Calculated properties

Task: estimate the vdW-DF-cx result for CrSi2-type tantalum digermanide(0001) surface (13.6 Å thin film).
Answer: mean density of states in a window of roughly ±0.2 eV centred on E_F 0.625 states/eV per atom

Q: What does hybrid DFT (HSE06) give for a nanosheet of monoclinic BiSbSeTe2 (P2/m, monoclinic) (1-layer)?
A: The electron affinity is 4.34 eV.

Task: estimate the vdW-DF-cx result for the (001) surface of C54 TiSi2 (Fddd) (17.0 Å film) (remark: doubtful: it includes the strain energy of another functional's geometry).
Answer: γ_surf 2.26 J/m2

Q: What does AM05 give for monoclinic ordered Sc0.2In0.2Ga0.2Al0.4N (Cm, monoclinic) (remark: doubtful: it includes the strain energy of another functional's geometry)?
A: The ΔE_f is -0.91 eV atom⁻¹.

Task: estimate the DFT (PBEsol) result for a H_i^0 center in rhombohedral GaP (gallium(III) phosphide) (R-3m, rhombohedral) (Ga-rich limit, 28-atom supercell).
Answer: formation energy E_f 1.27 eV

Q: What does DFT (PBEsol) give for cubic Cl6Rb2Sb (Fm-3m, cubic)?
A: The mean density of states in a window of roughly ±0.2 eV centred on E_F is 0.370 states/eV per atom.

In the lab, bulk ClKO4 (Pnma) shows a band gap of 6.0 eV (approximate value).
Q: What does HSE06@PBE give for orthorhombic ClKO4(0 0 1) surface (10.9 Å thin film)?
A: The theoretical direct band gap is 7.655 eV.

Q: What does DFT (PBE) give for tetragonal C2Fe3(1 1 0) surface (I4/mmm, tetragonal) (4.0 Å thin film)?
A: The average nearest-neighbor distance ⟨d_NN⟩ is 1.892 angstrom, the z_max − z_min of the slab's atomic positions is 2.170 angstrom and the closest atom–atom distance is 1.879 angstrom.

Task: estimate the HSE06@PBE result for rhombohedral IPZn2(11-20) surface (R3m, rhombohedral) (4.0 Å thin film).
Answer: ionization energy 6.45 eV

Q: What does AM05 give for AlB2-type scandium diboride?
A: The mean density of states in a window of roughly ±0.2 eV centred on E_F is 0.306 states/eV per atom and the ⟨v_F⟩ is 6.150 10⁵ m/s.

Task: estimate the DFT (PBEsol) result for a Ti_Hf center in trigonal CHfNZr (P3m1, trigonal) (1 out of 9).
Answer: mean density of states in a window of roughly ±0.4 eV centred on E_F 0.324 states/eV per atom

Task: estimate the revTPSS result for orthorhombic S4SnTi(1 1 0) surface (Imma, orthorhombic) (5.0 Å thin film).
Answer: electron affinity 5.17 eV

In the lab, bulk MgTa2O6 (P42/mnm) shows a band gap of 4.28 eV (absorption edge in optical transmission).
Task: estimate the HSE06@PBE result for the (100) surface of MgTa2O6 (P42/mnm) (4.7 Å film).
Answer: theoretical E_gap 5.33 eV

Task: estimate the DFT (PBE) result for hexagonal C2MoSi (P6_3mc, hexagonal).
Answer: a-axis lattice constant 3.112 angstrom and lattice parameter c 11.20 angstrom

Q: What does PW91 give for a sheet of ZrSeTe (R3m) (1 layer)?
A: The theoretical E_gap is 0.33 eV.

Q: What does MACE-MPA-0 (machine-learned potential) give for a neutral Ba vacancy in Ba2TiNbO6 (P4/mmm) (30-atom cell, from the pure elements)?
A: The formation energy E_f is 2.88 eV.

Q: What does DFT (PBEsol) give for hexagonal AlAu2Sn(11-20) surface (P-6m2, hexagonal) (6.1 Å thin film)?
A: The work function Φ is 4.45 eV.

Q: What does DFT (r2SCAN) give for a K_La center in orthorhombic AuLa (Cmcm, orthorhombic) (1 out of 12)?
A: The mean density of states in a window of roughly ±0.4 eV centred on E_F is 0.775 states/eV per atom.

Q: What does DFT (r2SCAN) give for a nanosheet of 1T-PtSSe (number of layers: 3) (remark: doubtful)?
A: The ionization energy is 5.84 eV.

Task: estimate the r2SCAN+rVV10 result for a nanosheet of monoclinic MoTe2 (molybdenum ditelluride) (P2_1/m, monoclinic) (number of layers: 3).
Answer: mean density of states in a window of roughly ±0.2 eV centred on E_F 0.208 states/eV per atom

Task: estimate the PET-OMat-S (machine-learned potential) result for rhombohedral ordered FeTe0.5Se0.5(11-20) surface (R-3m, rhombohedral) (3.6 Å thin film).
Answer: γ_surf 0.13 J/m2

Task: estimate the DFT (PBE) result for orthorhombic IrO4W(1 0 0) surface (Cmmm, orthorhombic) (13.2 Å thin film).
Answer: work function Φ 5.65 eV

Task: estimate the SCAN result for monoclinic ordered Hf0.25Zr0.75Si0.75Ge0.25 (Pm, monoclinic) (remark: doubtful: it includes the strain energy of another functional's geometry).
Answer: ΔE_f -0.90 eV atom⁻¹

In experiments on Ti (fcc, Fm-3m), a = 4.116 Å (film, nanostructure, nanocrystalline, ECR plasma sputtered on NaCl, X-ray and electron diffraction).
Task: estimate the DFT (PBEsol) result for Ti (Fm-3m).
Answer: a-axis lattice constant 4.053 angstrom

Task: estimate the GFN1-xTB (tight binding) result for monoclinic C4Ti3W (C2/m, monoclinic).
Answer: V/N 9.6 Å³/atom

Task: estimate the r2SCAN+D3(BJ) result for monoclinic ordered W0.5Mo0.5S2 (Cm, monoclinic).
Answer: ΔE_f -1.02 eV atom⁻¹

Q: What does optB88-vdW give for tetragonal ordered Mg0.5Cd0.5Te(1 1 0) surface (I-42d, tetragonal) (6.9 Å thin film)?
A: The electron affinity is 3.48 eV.

Task: estimate the DFT (PBE) result for cubic AgLi2Sn(1 1 0) surface (F-43m, cubic) (4.7 Å thin film).
Answer: average nearest-neighbor distance ⟨d_NN⟩ 2.736 angstrom, z_max − z_min of the slab's atomic positions 2.483 angstrom and closest atom–atom distance 2.710 angstrom

Task: estimate the DFT (r2SCAN) result for rhombohedral CoNiO6Ti2 (R3, rhombohedral) (remark: not the ground state).
Answer: V/N 10.1 Å³/atom

Task: estimate the DFT (PBEsol) result for a V_Y^0 center in rhombohedral Al2LaO6Y (R32, rhombohedral) (40-atom simulation cell).
Answer: total spin magnetic moment of the cell 2.954 Bohr magnetons and maximum spin magnetic moment on a single atom 0.225 Bohr magnetons

Experimentally, Hg2K (Imma) has a volume of 30.55 Å³/atom (diffraction).
Task: estimate the DFT (PBEsol) result for orthorhombic Hg2K (Imma, orthorhombic).
Answer: V/N 30.3 Å³/atom

Q: What does DFT (PBE) give for monoclinic Ge2Sc2SeTe4 (Cm, monoclinic)?
A: The V/N is 29.0 Å³/atom.